AM05 run on Cd1 O6 Sn2 Zn1 [R3, rhombohedral] finished: electron effective mass = 0.16 m0
DFT (r2SCAN) run on Lu3 Sc5 Se1 [P-62m, hexagonal], on the lattice of Lu3Sc5Te finished: electronic DOS in a window of about ±0.2 eV centered on the Fermi energy = 1.076 states/eV per atom
DFT (PBEsol) run on rocksalt ZrC, at 20 GPa finished: unit-cell edge length a = 4.559 angstrom, mass per unit volume = 7.236 g cm⁻³, mean nearest-neighbour (NN) spacing = 2.280 angstrom, smallest first-neighbour distance of carbon = 2.280 angstrom, longest C–X distance (X = first-shell neighbor) = 2.280 angstrom, volumetric strain = -7.062 % [measured: ZrC (Fm-3m) at ambient pressure: a = 4.698 Å (polycrystal, X-ray diffraction), density 6730 kg/m³]
WC run on Ni3 Te2 [P2_1/m, monoclinic] finished: electronic DOS in a window of about ±0.2 eV centered on the Fermi energy = 0.806 states/eV per atom
PET-MAD-S 1.6 (machine-learned potential) run on Hg1 Te4 Zn3 [Amm2, orthorhombic], -2% uniaxial strain along [010] finished: atomic volume = 29.9 Å3/atom
DFT (r2SCAN) run on C1 N1 Ti2 [P3m1, trigonal] finished: formation enthalpy = -1.54 eV atom⁻¹
PET-MAD-S 1.6 (machine-learned potential) run on cubic LaAlO3, +4.5% biaxial strain in the (111) plane finished: atomic volume = 11.6 Å3/atom [measured: unstrained LaAlO3 (Pm-3m): volume 11.11 Å³/atom (diffraction)]
MACE-MPA-0+D3(BJ) (machine-learned potential) run on B3SbP2 [Cc] finished: atomic volume = 13.4 Å3/atom
DFT (LDA) run on Mo1 S8 W3 [P-6m2, hexagonal] finished: atomic volume = 16.9 Å3/atom
r²SCAN+D3(BJ) run on C [Fd-3m, cubic] finished: atomic volume = 5.6 Å3/atom [measured: volume 5.67 Å³/atom (diffraction)]
mBJ run on KLaTi2O6 [Fm-3m] (remark: doubtful) finished: electron effective mass = 1.05 m0
DFT (PBE) run on As1 Sb1 Sn1 Zn1 [R3m, rhombohedral] (remark: doubtful) finished: electronic DOS in a window of about ±0.2 eV centered on the Fermi energy = 0.048 states/eV per atom
PBE+D3(BJ) run on CdSnO2 [P4mm] finished: unit-cell edge length a = 3.968 angstrom, mass per unit volume = 6.415 g cm⁻³, mean nearest-neighbour (NN) spacing = 2.221 angstrom
r²SCAN+rVV10 run on ZrSn2S6, sheet finished: electron effective mass = 0.67 m0
PET-OMat-S (machine-learned potential) run on C1 Hf3 N2 [P-3m1, trigonal], +1% uniaxial strain along [0001] finished: energy relative to the unstrained structure = 1.255 meV atom⁻¹, σ (uniaxial, tension positive) = 3.386 GPa
TASK run on In2 N2 S2 Zr1 [P-6m2, hexagonal], at 2 GPa (remark: doubtful: so small a gap may close between the k-points) finished: theoretical bandgap energy = 0.08 eV